{"formula": "zinc germanium nitride", "sg": "R3m, rhombohedral", "case": "at 10 GPa", "xc": "HSEsol", "computed min. direct gap [eV]": 0.738, "lab value": "ZnGeN2 (Pna21) at ambient pressure: band gap = 3.2 eV (powder, diffuse reflectance at room temperature)"}
{"formula": "PdNiGe2", "sg": "P4mm", "xc": "MACE-MPA-0 (machine-learned potential)", "atomic volume [Å³ per atom]": 14.8}
{"formula": "VNb₄Se₈", "sg": "P6₃/mmc, hexagonal", "case": "at 8 GPa", "xc": "LDA", "net magnetization [Bohr magnetons per atom]": 0.12}
{"formula": "NiFe", "sg": "Pm-3m", "xc": "PBE", "density of states N(E) averaged over approximately E_F ± 0.2 eV [states/eV per atom]": 1.609, "Fermi-surface average of v_F [10⁵ m/s]": 2.650, "spin polarisation of the electronic states near the Fermi level [%]": -79.32, "largest single-site spin moment (m_max) [μB]": 2.785, "lab value": "Fe0.5Ni0.5 (alloy, Fm-3m): ordered moment = 2.54 μB (single crystal, for Fe, 300 K, disordered, neutron scattering)"}
{"formula": "NiCo₃Fe₄", "sg": "I4/mmm, tetragonal", "case": "+1.2% biaxial strain in the (100) plane", "xc": "rVV10", "density of states N(E) averaged over approximately E_F ± 0.2 eV [states/eV per atom]": 1.097, "spin polarisation of the electronic states near the Fermi level [%]": -72.70, "largest single-site spin moment (m_max) [μB]": 2.739}
{"formula": "VBiS₄", "sg": "P6̄m2, hexagonal", "case": "spins alternating (10-10) planes", "xc": "PBE+D3(BJ)", "crystallographic density D_x [g/cm^3]": 5.589, "avg. NN distance r_NN [Å]": 2.558}
{"formula": "C14 HfFe2", "sg": "P63/mmc", "xc": "PBEsol", "atomic volume [Å³ per atom]": 13.5}
{"formula": "8H-silicon carbide", "sg": "P6₃mc, hexagonal", "xc": "PBE+D3(BJ)", "computed min. direct gap [eV]": 3.094, "lab value": "SiC (3C, F-43m): smallest direct gap = 6.0 eV (298 K)"}
{"formula": "Ga₄TeSeS₂", "case": "sheet", "xc": "B3LYP+D3(BJ)-ATM", "remark": "doubtful", "electron affinity χ [eV]": 3.44}
{"formula": "Ga₃InSe₃S", "sg": "P3m1, trigonal", "case": "-1.2% biaxial strain in the (0001) plane", "xc": "PBE+D3(BJ)", "atomic volume [Å³ per atom]": 24.5}
{"formula": "FeCu₃", "sg": "Fm3̄m, cubic", "case": "on the lattice of Ni3Fe", "xc": "PBE", "avg. NN distance r_NN [Å]": 2.444, "average nearest-neighbor distance at the 8-coordinate Cu site [Å]": 2.444}
{"formula": "HfErC₄", "sg": "Pmmm, orthorhombic", "case": "+1% biaxial strain in the (010) plane", "xc": "PBEsol", "atomic volume [Å³ per atom]": 10.2}
{"formula": "ruthenium metal", "case": "at 8 GPa", "xc": "PET-MAD-S 1.6 (machine-learned potential)", "remark": "without LO-TO splitting", "ω_max(Γ) [cm-1]": 250}
{"formula": "FeGa4", "sg": "Im-3m", "xc": "rVV10", "remark": "doubtful", "density of states N(E) averaged over approximately E_F ± 0.4 eV [states/eV per atom]": 0.784}
{"formula": "tantalum dioxyfluoride", "sg": "P4₂/mmc, tetragonal", "case": "at 1.5 GPa", "xc": "HSE06@PBE", "computed VBM–CBM gap [eV]": 3.90, "lab value": "TaO2F (Pm-3m) at ambient pressure: optical gap = 4.1 eV (powder, diffuse reflectance)"}
{"formula": "ZnHg3S3Te", "sg": "Pmm2", "xc": "PBEsol", "crystallographic density D_x [g/cm^3]": 8.758, "avg. NN distance r_NN [Å]": 2.655, "a-axis lattice constant [Å]": 3.803, "unit-cell parameter b [Å]": 5.602, "length of lattice vector c [Å]": 7.930, "average nearest-neighbor distance at the 6-coordinate Zn site [Å]": 2.682}
{"formula": "palladium monosilicide", "sg": "F4̄3m, cubic", "xc": "LDA", "formation energy [eV/atom]": -0.02, "lab value": "PdSi (Pnma): formation enthalpy = -57.8 kJ/mol"}
{"formula": "zirconium monosulfide", "sg": "P6₃/mmc, hexagonal", "case": "on the lattice of TiS", "xc": "LDA (VWN)", "density of states N(E) averaged over approximately E_F ± 0.2 eV [states/eV per atom]": 0.398, "Fermi-surface average of v_F [10⁵ m/s]": 4.560}
{"formula": "La2Sc2Si3", "sg": "P-6m2", "xc": "PET-OMAD-S (machine-learned potential)", "Hill-averaged shear modulus G_H [GPa]": 3.27, "Young's modulus (Voigt–Reuss–Hill average) [GPa]": 9.62, "single-crystal elastic constant C11 [GPa]": 62.67, "single-crystal elastic constant C12 [GPa]": 60.87, "single-crystal elastic constant C13 [GPa]": 42.27, "single-crystal elastic constant C33 [GPa]": 96.56}
{"formula": "PbAs2S4", "sg": "Pnma", "case": "-0.75% biaxial strain in the (010) plane", "xc": "PBE", "strain energy [meV atom⁻¹]": 0.416, "average in-plane stress (tensile positive) [GPa]": -0.280}
{"formula": "Sn3SiO8", "sg": "P2/m", "case": "at 10 GPa", "xc": "CHGNet 0.3.0 (machine-learned potential)", "atomic volume [Å³ per atom]": 10.9}
{"formula": "GeSnSeTe", "sg": "R3m, rhombohedral", "xc": "PBE", "computed VBM–CBM gap [eV]": 0.42}
{"formula": "CaSn3Se2S2", "sg": "P4/mmm", "case": "-2% biaxial strain in the (001) plane", "xc": "PET-OMAD-S (machine-learned potential)", "strain energy [meV atom⁻¹]": 9.523, "average in-plane stress (tensile positive) [GPa]": -3.283}
{"formula": "platinum monobismuthide", "sg": "P6₃/mmc, hexagonal", "case": "on the lattice of PtSn", "xc": "PBE", "density of states N(E) averaged over approximately E_F ± 0.2 eV [states/eV per atom]": 0.442, "Fermi-surface average of v_F [10⁵ m/s]": 8.605}
{"formula": "ordered Ga₀.₂₅Al₀.₇₅N", "sg": "P4̄3m, cubic", "case": "+2% biaxial strain in the (001) plane, other dimensions held", "xc": "WC", "computed VBM–CBM gap [eV]": 2.96, "lab value": "Ga0.25Al0.75N (alloy, wurtzite, P63mc): band gap = 5.25 eV (film, 300 K, deep-UV photoluminescence)"}
{"formula": "CeAg₂As₂", "sg": "P3̄m1, trigonal", "case": "-1.5% biaxial strain in the (10-10) plane, other dimensions held", "xc": "PET-OMat-S+D3(BJ) (machine-learned potential)", "remark": "without LO-TO splitting", "ω_max(Γ) [cm-1]": 201}
{"formula": "W2S3Se", "case": "sheet, +1.5% biaxial strain in its plane", "xc": "PBE", "remark": "doubtful", "electron affinity χ [eV]": 3.84}
{"formula": "PbCd2S3", "sg": "Cmmm", "xc": "WC", "formation energy [eV/atom]": -0.34}
{"formula": "Nb₃HfN₄", "sg": "Cm, monoclinic", "xc": "r²SCAN", "atomic volume [Å³ per atom]": 10.9}
{"formula": "ScLa₃O₆", "sg": "Cm, monoclinic", "xc": "HSE06", "computed VBM–CBM gap [eV]": 5.11}
{"formula": "In₂GeSiO₇", "sg": "Cm, monoclinic", "case": "+1.6% biaxial strain in the (100) plane, other dimensions held", "xc": "LDA", "computed min. direct gap [eV]": 2.049}
{"formula": "SnPbTe₂", "sg": "P4/mmm, tetragonal", "case": "+1.5% uniaxial strain along [100]", "xc": "PET-MAD-S 1.6 (machine-learned potential)", "remark": "without LO-TO splitting", "ω_max(Γ) [cm-1]": 68, "lab value": "unstrained Pb0.5Sn0.5Te (alloy, cubic rocksalt, Fm-3m): highest zone-centre phonon = 41.13 cm⁻¹ (300 K, inelastic neutron scattering)"}